DFT (PBEsol) run on rock salt indium monoselenide (space group Fm-3m, #225) (remark: without LO-TO splitting) finished: highest zone-center phonon = 100 cm-1 [measured: InSe (γ (3R), R3m): highest zone-centre phonon 225 cm⁻¹ (single crystal, A1 nonpolar mode, Raman scattering)]
DFT (r2SCAN) run on hexagonal NaCaLuH6 (space group P-6, #174) (remark: without LO-TO splitting) finished: highest zone-center phonon = 1256 cm-1
DFT (PBEsol) run on monoclinic LuScNb2O8 (space group Cm, #8) (remark: without LO-TO splitting) finished: highest zone-center phonon = 868 cm-1
DFT (r2SCAN) run on MgTiCuZn (space group F-43m), +2% biaxial strain in the (110) plane (remark: without LO-TO splitting) finished: highest zone-center phonon = 293 cm-1
SOGGA run on cubic LiTiPdGa (space group F-43m, #216) (remark: without LO-TO splitting) finished: highest zone-center phonon = 435 cm-1
DFT (LDA) run on AgCd2AlTe4 (space group I-42m) (remark: without LO-TO splitting) finished: highest zone-center phonon = 308 cm-1
SevenNet-l3i5 (machine-learned potential) run on Hf3Nb5Ru4 (space group I4/mmm), +1% uniaxial strain along [001] (remark: without LO-TO splitting) finished: highest zone-center phonon = 166 cm-1
DFT (PBEsol) run on trigonal NbMoGe2 (space group P3m1, #156) (remark: without LO-TO splitting) finished: highest zone-center phonon = 316 cm-1
PET-OMat-S (machine-learned potential) run on rhombohedral WPd4 (space group R-3m, #166) (remark: without LO-TO splitting) finished: highest zone-center phonon = 206 cm-1
r2SCAN+rVV10 run on SnZnO2 (space group P63mc) (remark: without LO-TO splitting) finished: highest zone-center phonon = 509 cm-1
DFT (PBEsol) run on PtGeSi (space group P-62m) (remark: without LO-TO splitting) finished: highest zone-center phonon = 329 cm-1
DFT (r2SCAN) run on orthorhombic CoMo3 (space group Immm, #71), -0.5% uniaxial strain along [001] (remark: without LO-TO splitting) finished: highest zone-center phonon = 261 cm-1
DFT (PBEsol) run on orthorhombic MgPb2SSe2 (space group Cmc2_1, #36), on the lattice of MgHg2SSe2 (remark: without LO-TO splitting) finished: highest zone-center phonon = 373 cm-1
MACE-MPA-0 (machine-learned potential) run on RbNa2H3 (space group Immm) (remark: without LO-TO splitting) finished: highest zone-center phonon = 913 cm-1
DFT (PBEsol) run on tetragonal ordered In0.75Ga0.25Bi (space group I-42m, #121) (remark: without LO-TO splitting) finished: highest zone-center phonon = 172 cm-1
r2SCAN+D4 run on cubic BAs (space group F-43m) (remark: without LO-TO splitting) finished: highest zone-center phonon = 704 cm-1 [measured: highest zone-centre phonon 698 cm⁻¹ (zinc blende, single crystal, 294 K, Raman spectroscopy)]
r2SCAN+D3(BJ)-ATM run on zinc blende ZnSe (space group F-43m, #216), +1.5% uniaxial strain along [001] (remark: without LO-TO splitting) finished: highest zone-center phonon = 208 cm-1 [measured: unstrained ZnSe (zincblende, F-43m): highest zone-centre phonon 207 cm⁻¹ (Raman scattering)]
hybrid DFT (HSE06) run on cubic ordered Hg0.25Mg0.75Se (space group P-43m, #215) (remark: without LO-TO splitting) finished: highest zone-center phonon = 297 cm-1
DFT (r2SCAN) run on HfSH2 (space group R3m) (remark: without LO-TO splitting) finished: highest zone-center phonon = 1461 cm-1
DFT (r2SCAN) run on monoclinic InAl3N3As (space group Pm, #6) (remark: without LO-TO splitting) finished: highest zone-center phonon = 724 cm-1
HSE12s run on cubic ZnPdP (space group F-43m, #216) (remark: without LO-TO splitting) finished: highest zone-center phonon = 216 cm-1
N12 run on NH4At (space group Imm2), +2% biaxial strain in the (001) plane, other dimensions held (remark: without LO-TO splitting) finished: highest zone-center phonon = 3393 cm-1
DFT (r2SCAN) run on In2Al2PSb3 (space group R3m) (remark: without LO-TO splitting) finished: highest zone-center phonon = 417 cm-1
DFT (PBEsol) run on tetragonal Sr2GaO4 (space group I4/mmm, #139) (remark: without LO-TO splitting) finished: highest zone-center phonon = 613 cm-1